ZrTiTaNb in F-43m / r²SCAN / cell volume per atom 19.1 Å³ per atom
La3YGa4 in P4/mmm / r²SCAN / cell volume per atom 25.8 Å³ per atom
Hf3Pd4Al in P4/mmm, no. 123 / r²SCAN / cell volume per atom 17.1 Å³ per atom
Cu2SeS3 in Pm / r²SCAN / cell volume per atom 17.2 Å³ per atom
Na2RuO3 in C2/c / r²SCAN / cell volume per atom 11.1 Å³ per atom [experiment: volume = 11.30 Å³/atom (diffraction)]
YFeGa4 in P21/m, no. 11 / r²SCAN / cell volume per atom 17.2 Å³ per atom
Ta2AuAl3 in P63/mmc, no. 194 / r²SCAN / cell volume per atom 15.8 Å³ per atom
Rb2NaHgF6 in I4/mmm, no. 139 / r²SCAN / cell volume per atom 16.9 Å³ per atom
CsTmSiS4 in P212121 / r2SCAN+rVV10 / cell volume per atom 25.9 Å³ per atom [experiment: volume = 26.38 Å³/atom (diffraction)]
LaSc2Zn in P4/mmm, no. 123 / r²SCAN / cell volume per atom 24.4 Å³ per atom
NbFeB2 in Pnma, no. 62 / r²SCAN / cell volume per atom 9.8 Å³ per atom
LiBi2TaS6 in R3, no. 146 / r²SCAN / cell volume per atom 23.4 Å³ per atom
YRhIn2 in Cmcm, no. 63 / r²SCAN / cell volume per atom 21.6 Å³ per atom
YNbNi in Pmmn / r²SCAN / cell volume per atom 19.4 Å³ per atom
Li3BaMnN3 in R-3 / r²SCAN / cell volume per atom 12.6 Å³ per atom
Cs2In2Cl5 in Imma, no. 74 / r2SCAN+rVV10 / cell volume per atom 34.4 Å³ per atom
marcasite cobalt disulfide / r²SCAN / cell volume per atom 14.4 Å³ per atom [experiment: CoS2 (Pa-3): volume = 14.16 Å³/atom (295 K, diffraction)]
K2TlPaF8 in I-4m2, no. 119 / r²SCAN / cell volume per atom 18.0 Å³ per atom
NbPtSe4 in Cm, no. 8 / r2SCAN+rVV10 / cell volume per atom 22.4 Å³ per atom
SrNpTiO6 in P-31c, no. 163 / r²SCAN / cell volume per atom 14.8 Å³ per atom
orthorhombic silver sulfate / r²SCAN / cell volume per atom 13.7 Å³ per atom [experiment: volume = 13.40 Å³/atom (diffraction)]
ordered LaSbTe0.5S0.5 in P4mm, no. 99 / r2SCAN+rVV10 / cell volume per atom 28.9 Å³ per atom
germanium selenide (GeSe) in Pmmn, no. 59 / r²SCAN / cell volume per atom 23.7 Å³ per atom [experiment: GeSe (Pnma): volume = 22.57 Å³/atom (diffraction)]
ScMgZn2 in Fm-3m, no. 225 / r²SCAN / cell volume per atom 17.5 Å³ per atom